DFT results

[HSE06] In2SeS2 (R-3m): theoretical minimum direct band gap = 1.46 eV, theoretical energy gap including spin-orbit interaction = 1.12 eV
[HSE06] rhombohedral W3HfMnO12 (R-3, #148): theoretical minimum direct band gap = 4.15 eV, ρ = 4.85 g/cm3, energy above the convex hull of competing phases = -7 meV per atom
[r2SCAN+rVV10] trigonal Na2HI (P3121, #152), non-spin-polarized: theoretical minimum direct band gap = 4.23 eV
[HSE06] monoclinic ordered Cs0.5Li0.5Al2SbTe2 (C2, #5): theoretical minimum direct band gap = 1.90 eV, theoretical energy gap including spin-orbit interaction = 1.75 eV
[HSEsol] CsZn2AlTe4 (Ima2): theoretical minimum direct band gap = 2.93 eV, theoretical energy gap including spin-orbit interaction = 2.62 eV, ρ = 4.38 g/cm3, energy above the convex hull of competing phases = 47 meV per atom
[HSE06] orthorhombic HfScAgSe4 (Imma, #74): theoretical minimum direct band gap = 1.15 eV, theoretical energy gap including spin-orbit interaction = 1.05 eV, ρ = 6.08 g/cm3, energy above the convex hull of competing phases = -5 meV per atom
[HSE06] monoclinic InTlNa2S4 (P2/m, #10): theoretical minimum direct band gap = 1.64 eV, theoretical energy gap including spin-orbit interaction = 1.53 eV
[HSE06] hexagonal Cs7AsTe2 (P63/mmc, #194): theoretical minimum direct band gap = 1.30 eV, theoretical energy gap including spin-orbit interaction = 0.73 eV
[HSE06] LiBa4BiTe3 (Pbcm): theoretical minimum direct band gap = 1.64 eV, theoretical energy gap including spin-orbit interaction = 1.18 eV
[HSE06] monoclinic GdSiSe3 (P21/c, #14): theoretical minimum direct band gap = 2.86 eV
[HSE06] Aurivillius-phase strontium bismuth tantalate (Cmc21, #36): theoretical minimum direct band gap = 3.78 eV, theoretical energy gap including spin-orbit interaction = 3.77 eV; vs measured: band gap 3.94 eV (photoconductivity)
[HSE06] monoclinic TiMgCu2O4 (P2/c, #13): theoretical minimum direct band gap = 2.71 eV
[HSE06] hexagonal Ca10O25As6 (P-6, #174): theoretical minimum direct band gap = 3.86 eV, theoretical energy gap including spin-orbit interaction = 3.86 eV
[B3LYP] trigonal NiRb2TeO6 (P-3m1, #164): theoretical minimum direct band gap = 3.64 eV, ρ = 4.28 g/cm3, energy above the convex hull of competing phases = 93 meV per atom
[HSE06] rhombohedral CaAuBF10 (R-3, #148): theoretical minimum direct band gap = 4.26 eV
[HSE06] Li2MgSnSe4 (I-4): theoretical minimum direct band gap = 2.81 eV, theoretical energy gap including spin-orbit interaction = 2.69 eV; vs measured: Li2MgSnSe4 (orthorhombic diamond-like, Pmn21): band gap 2.62 eV (powder, 300 K, UV-vis-NIR diffuse reflectance); Li2MgSnSe4 (orthorhombic): band gap 2.62 eV
[HSE06] monoclinic BeZnPN3 (Cc, #9): theoretical minimum direct band gap = 6.40 eV
[HSE06] orthorhombic Ru2Sr7O12 (P21212, #18): theoretical minimum direct band gap = 2.50 eV
[r2SCAN] rhombohedral Sr5MgAl2B6O18 (R-3, #148): theoretical minimum direct band gap = 5.39 eV
[r2SCAN+rVV10] chalcopyrite cadmium tin phosphide (I-42d, #122): theoretical minimum direct band gap = 0.81 eV; vs measured: band gap 1.2 eV
[HSE06] hexagonal NbSrON (P63mc, #186): theoretical minimum direct band gap = 1.66 eV, theoretical energy gap including spin-orbit interaction = 0.65 eV
[HSE06] rhombohedral lithium nitrate (R-3, #148): theoretical minimum direct band gap = 5.09 eV
[r2SCAN] La3Bi5O12 (C2/m): theoretical minimum direct band gap = 1.86 eV
[HSE06] orthorhombic Tl2GeO3 (Cmce, #64): theoretical minimum direct band gap = 3.13 eV